C10H10Cl2HgN6O2 [P-1] by PET-OMAD-S+D3(BJ) (machine-learned potential) → average volume per atom 10.5 Å3/atom [expt.: volume = 11.54 Å³/atom (298 K, diffraction)]
Al₂MnNi [#123] by DFT-HSE06 (remark: doubtful: the result may have an error that comes from the set-up or the analysis; without LO-TO splitting) → maximum zone-center phonon frequency (no LO-TO splitting) 277 1/cm